Calculated properties

MgZn6O7 in No. 12, -2.4% uniaxial strain along [010]
functional: DFT-r2SCAN
remark: doubtful
directional harmonic mean hole mass ⟨1/mh*⟩⁻¹: 0.879 m₀

ordered Ga0.75Al0.25As in No. 156
functional: GFN1-xTB (tight binding)
lowest Γ-point phonon frequency excluding acoustic modes (imaginary reported as negative): 39.46 cm⁻¹

NaGaSSe, 2D slab, on the lattice of InGaSSe
functional: BLYP
mean density of states in a window of roughly ±0.2 eV centred on EF: 1.511 states/eV per atom

MnHfO2Br2 in Cmm2
functional: r²SCAN+rVV10
net spin moment: 0.0 μB per atom

PbZnSSe in No. 160, on the lattice of CdZnSSe
functional: DFT-PBEsol
average nearest-neighbour interatomic distance: 2.375 angstrom
average distance from the Pb site to its 4 nearest neighbors: 2.697 angstrom

TiWCo4 in R-3m
functional: MACE-MPA-0 (machine-learned potential)
G_VRH: 84.23 GPa
E_Hill: 221.2 GPa
second-order elastic constant C11: 330.5 GPa
second-order elastic constant C12: 157.7 GPa
second-order elastic constant C13: 129.8 GPa
second-order elastic constant C33: 287.9 GPa

GeSi2 in No. 119, -0.5% biaxial strain in the (001) plane
functional: Tersoff (force field)
strain energy: 0.488 meV/atom
mean biaxial stress (tension positive): -0.752 GPa

cubic double perovskite Sr2ZnWO6
functional: DFT-PBEsol
formation enthalpy: -2.5 eV per atom

GeSiN2O in No. 8, -3% uniaxial strain along [100]
functional: HSE06@PBE
calculated VBM–CBM gap: 5.0 eV

Ti3Nb3C4 in No. 156, on the lattice of Ti3V3C4
functional: DFT (LDA)
average nearest-neighbour interatomic distance: 2.049 angstrom
mean distance between the Nb site and its first-shell neighbors: 2.107 angstrom

Mo4S3Se2Te3 in No. 6, +3% biaxial strain in the (001) plane
functional: GLLB-SC
remark: doubtful
average electron effective mass: 0.63 m₀

Ni2MnIn in No. 225
functional: DFT-r2SCAN
lowest Γ-point phonon frequency excluding acoustic modes (imaginary reported as negative): 161.9 cm⁻¹

InScO3 in P3m1
functional: DFT-PBE
formation enthalpy: -2.4 eV per atom

LuCrO3 in Pnma
functional: AM05
remark: not the ground state; doubtful: it includes the strain energy of another functional's geometry
formation enthalpy: -2.8 eV per atom

ordered In0.5Ga0.5Te in No. 187
functional: SevenNet-0+D3(BJ) (machine-learned potential)
G_VRH: 8.59 GPa
E_Hill: 23.13 GPa
second-order elastic constant C11: 51.56 GPa
second-order elastic constant C12: 22.78 GPa
second-order elastic constant C13: 12.34 GPa
second-order elastic constant C33: 36.10 GPa

NbMoN2 in No. 187
functional: DFT-PBE
lowest Γ-point phonon frequency excluding acoustic modes (imaginary reported as negative): 178.0 cm⁻¹

beta-Co
functional: DFT-PBE
net spin moment: 1.7 μB per atom
measured: saturation moment per atom 1.7 μB (fcc, approximate value)

KCuAs in No. 194
functional: SevenNet-l3i5 (machine-learned potential)
second-order elastic constant C44: 11.03 GPa

Li3Fe3PdO8 in No. 166, +1.6% biaxial strain in the (0001) plane, other dimensions held
functional: AM05+U
largest atomic spin magnetic moment: 4.274 μ_B

PbGe4 in No. 119
functional: DFT-r2SCAN
remark: doubtful
mean density of states in a window of roughly ±0.2 eV centred on EF: 0.074 states/eV per atom

Li2O in No. 224
functional: DFT-PBEsol
calculated VBM–CBM gap: 2.6 eV
measured: Li2O (Fm-3m): optical gap 6.6 eV (optical absorption)

Pb2BiTaO6 in No. 123
functional: SevenNet-0 (machine-learned potential)
lowest Γ-point phonon frequency excluding acoustic modes (imaginary reported as negative): -249.0 cm⁻¹

SiSn in C2/c
functional: GFN1-xTB (tight binding)
remark: without LO-TO splitting
highest optical phonon frequency at Γ: 517 cm⁻¹

Li2FeTe2 in No. 115, +1% biaxial strain in the (001) plane, other dimensions held
functional: DFT-PBE
remark: not the ground state
near-EF spin polarization: -98.65 %
largest atomic spin magnetic moment: 3.341 μ_B
strain energy: 1.126 meV/atom
mean biaxial stress (tension positive): 0.589 GPa

Pb6SnSe7 in I4/mmm, +1% uniaxial strain along [001]
functional: MACE-MPA-0 (machine-learned potential)
V/N: 30 A^3/atom

Ge3Hf3N8 in No. 174, -2% biaxial strain in the (0001) plane
functional: PET-OMat-S+D3(BJ) (machine-learned potential)
V/N: 14 A^3/atom

Al3As2Sb in No. 44
functional: DFT-PBEsol
lowest Γ-point phonon frequency excluding acoustic modes (imaginary reported as negative): 70.92 cm⁻¹

NiO in No. 166, +2% uniaxial strain along [11-20]
functional: DFT-PBEsol
unit-cell edge length a: 2.924 angstrom
lattice constant c: 7.028 angstrom
mass density: 7.059 g/cm³
average nearest-neighbour interatomic distance: 2.054 angstrom
minimum distance from Ni to its nearest neighbors: 2.054 angstrom
longest center-to-vertex distance in the Ni coordination polyhedron: 2.069 angstrom
measured: unstrained NiO (NaCl type, rhombohedrally distorted, R-3m): a = 4.18 Å; unstrained NiO (trigonal, R-3m): density 6.79 g/cm³ (296 K, X-ray density)

GaAlP2 in P-4m2, +3% uniaxial strain along [100]
functional: SevenNet-0 (machine-learned potential)
strain energy: 4.917 meV/atom
uniaxial stress σ (positive in tension): 2.616 GPa

MnCoAs in No. 129, +2% biaxial strain in the (001) plane
functional: DFT-PBEsol
largest atomic spin magnetic moment: 3.017 μ_B
strain energy: 8.364 meV/atom
mean biaxial stress (tension positive): 5.160 GPa

Si2GeO6 in No. 21, +2.25% biaxial strain in the (001) plane
functional: rigid-ion Morse (force field)
strain energy: 6.012 meV/atom
mean biaxial stress (tension positive): 2.854 GPa

In5GaP6 in No. 6, -4.5% uniaxial strain along [010]
functional: DFT-r2SCAN
calculated VBM–CBM gap: 1.0 eV